Within HSE06@PBE, V(O)^{0} in AgAuO (Cmme) (24-atom cell) is found to have a computed largest spacing between adjacent energy levels near the Fermi level of 1.853 eV and a computed energy separation between the highest filled and lowest empty states of 1.853 eV.

Within HSE06@PBE, W(Mo)^{0} in ordered W0.5Mo0.5S2 (R3m) (24-atom cell) is found to have a computed largest spacing between adjacent energy levels near the Fermi level of 1.334 eV and a computed energy separation between the highest filled and lowest empty states of 1.334 eV. Experimentally, W0.5Mo0.5S2 (R3m) has an optical gap of 1.87 eV (nanostructure, 1 layer, 295 K, reflectance contrast).

InGaP2 (P3m1) was studied in PBE+D3, where its computed largest spacing between adjacent energy levels near the Fermi level equals 0.597 eV and its computed energy separation between the highest filled and lowest empty states equals 0.597 eV. As measured, InGaP2 (phase not stated) has a band gap of 1.83 eV (p-type).

ferroelectric orthorhombic zirconium oxide was studied in LDA, where its computed largest spacing between adjacent energy levels near the Fermi level equals 3.725 eV and its computed energy separation between the highest filled and lowest empty states equals 3.725 eV. In experiments on ZrO2 (phase not stated), the band gap is 5.8 eV (indirect).